[optPBE-vdW] MoRh2Al3 (space group P4/mmm): near-Fermi-level density of states (DOS, window half-width ≈ 0.2 eV) = 0.735 states/eV per atom
[PBEsol] monoclinic Cu2AuAg6Sn3 (space group C2/m) (remark: doubtful: the cell and its end members may not have kept one structure): excess enthalpy over a mechanical mixture of P4/mmm AuAg2Sn and P4/mmm CuAg2Sn = 5.828 meV per atom
[PBEsol] CsAcSe2 (space group P63/mmc): ε(0) = 11.8
[HSE06] orthorhombic WTiSiN (space group Pmm2): near-Fermi-level density of states (DOS, window half-width ≈ 0.2 eV) = 0.243 states/eV per atom, mean magnitude of the group velocity on the Fermi surface = 5.371 10⁵ m/s
[PET-OMAD-S+D3(BJ) (machine-learned potential)] rhombohedral Ga5Al2NAs6 (space group R3m): lowest zone-centre optic mode frequency (negative when imaginary) = 30.92 cm-1
[rVV10] rhombohedral Mg2CdZnO4 (space group R3m): conduction-band effective mass = 0.23 m_e
[PBEsol] cubic Ba3MgTe4 (space group Pm-3m): average volume per atom = 38.9 Å^3/atom
[r²SCAN] rhombohedral Ge7S5SeTe (space group R3m) (remark: doubtful: it relaxed to a cell whose proportions differ from the given one's by over 8%): stiffness matrix element C13 = 23.96 GPa, stiffness matrix element C33 = 20.60 GPa, stiffness matrix element C44 = 30.25 GPa, Poisson's ratio from the Hill-averaged bulk and shear moduli = 0.231, longitudinal wave velocity of the polycrystalline aggregate = 3.555 km/s, polycrystalline shear wave velocity = 2.103 km/s
[HSE12s] monoclinic BaAg2SiSe2Te2 (space group C2) (remark: doubtful; without LO-TO splitting): top zone-centre optical mode = 431 cm-1
[PBEsol] cubic Hf4CN3 (space group Pm-3m): electron-phonon coupling strength λ = 0.546, electron mean free path (EMFP) at 300 K = 7.472 nm
[OFR2] TaAl3 (space group P4/mmm) (remark: doubtful): near-Fermi-level density of states (DOS, window half-width ≈ 0.2 eV) = 0.378 states/eV per atom
[r²SCAN] HfTiO4 (space group P-421m): ΔH_f = -3.52 eV/atom; vs expt.: HfTiO4 (orthorhombic alpha-PbO2 type, disordered, Pbcn): formation enthalpy -2034 kJ/mol (powder, 298 K, oxide-melt solution calorimetry with tabulated oxide enthalpies)
[HSE06+D3(BJ)] monoclinic HfSnSe3S (space group Cm): average volume per atom = 23.8 Å^3/atom
[BEEF-vdW] hexagonal MgPdGa (space group P-6m2): near-Fermi-level density of states (DOS, window half-width ≈ 0.2 eV) = 0.295 states/eV per atom, mean magnitude of the group velocity on the Fermi surface = 8.778 10⁵ m/s, unscreened plasma energy averaged over polarisation directions = 6.219 eV, in-plane Drude plasma frequency = 6.873 eV, c-axis Drude plasma frequency = 4.642 eV, directionally averaged resistivity–mean free path product = 12.48 10⁻¹⁶ Ω m²
[r²SCAN] tetragonal MnRh2Sn (space group I4/mmm): average volume per atom = 15.3 Å^3/atom; vs expt.: MnRh2Sn (Fm-3m): volume 15.27 Å³/atom (diffraction)
[r²SCAN] monoclinic Ba4AsSe2I (space group P2/m): ΔH_f = -2.05 eV/atom
[PBEsol] trigonal BaWF6 (space group P312): stiffness matrix element C44 = 19.31 GPa, Poisson's ratio from the Hill-averaged bulk and shear moduli = 0.366, longitudinal wave velocity of the polycrystalline aggregate = 2.630 km/s, polycrystalline shear wave velocity = 1.210 km/s, Debye temperature from elastic constants = 151.3 K
[HSEsol+SOC] orthorhombic MoPt2 (space group Immm), -3% uniaxial strain along [010]: calculated band gap = 0.00 eV
[SG4] tetragonal Al2GeS (space group I-42d), -0.5% biaxial strain in the (110) plane: E_strained − E_unstrained = 0.505 meV per atom, avg. in-plane stress (+ = tension) = -0.689 GPa
[PBEsol] TaSi2C3 (space group Imm2): lowest zone-centre optic mode frequency (negative when imaginary) = 154.2 cm-1
[SevenNet-0 (machine-learned potential)] cubic Sc6Sn2N (space group Fm-3m) (remark: without LO-TO splitting): top zone-centre optical mode = 329 cm-1
[DD-RSH-CAM] MgAgVO4 (space group I-4): calculated lowest direct band-gap energy E_dir = 5.773 eV
[PET-OMat-S (machine-learned potential)] tetragonal CaPd2P4 (space group I4/mmm), on the lattice of BaPd2P4: lowest zone-centre optic mode frequency (negative when imaginary) = 53.76 cm-1
[LDA] tetragonal BeZnSn2As4 (space group I-4) (remark: doubtful: the gap is so narrow that the bands may be inverted): harmonic mean of the directional hole effective masses = 0.058 m_e
[PET-OMat-S (machine-learned potential)] hexagonal Pd2Si3 (space group P63/mmc) (remark: without LO-TO splitting): top zone-centre optical mode = 323 cm-1
[optB88-vdW] monoclinic TiSn2Se6 (space group C2/m), -3% biaxial strain in the (001) plane, other dimensions held: near-Fermi-level density of states (DOS, window half-width ≈ 0.2 eV) = 0.341 states/eV per atom, E_strained − E_unstrained = 14.63 meV per atom, avg. in-plane stress (+ = tension) = -3.295 GPa
[HSE06] hexagonal TaTi2N3 (space group P63mc): near-Fermi-level density of states (DOS, window half-width ≈ 0.4 eV) = 0.285 states/eV per atom
[PBEsol] orthorhombic WRh2 (space group Cmcm): near-Fermi-level density of states (DOS, window half-width ≈ 0.2 eV) = 0.823 states/eV per atom, G_H = 156.6 GPa, Young's modulus (Voigt–Reuss–Hill average) = 403.6 GPa, unscreened plasma energy averaged over polarisation directions = 4.701 eV, directionally averaged resistivity–mean free path product = 9.310 10⁻¹⁶ Ω m², Poisson's ratio from the Hill-averaged bulk and shear moduli = 0.289
[r²SCAN] cubic ordered Mg0.5Zn0.5Ag (space group Fm-3m): calculated band gap = 0.00 eV
[HSE06] orthorhombic YSc6AlN8 (space group Cmmm): average volume per atom = 11.3 Å^3/atom
[MACE-MPA-0 (machine-learned potential)] monoclinic Ba3CaAg4Sn4 (space group C2): average volume per atom = 29.4 Å^3/atom
[PBEsol] tetragonal KTaN2 (space group I-42d): ΔH_f = -0.96 eV/atom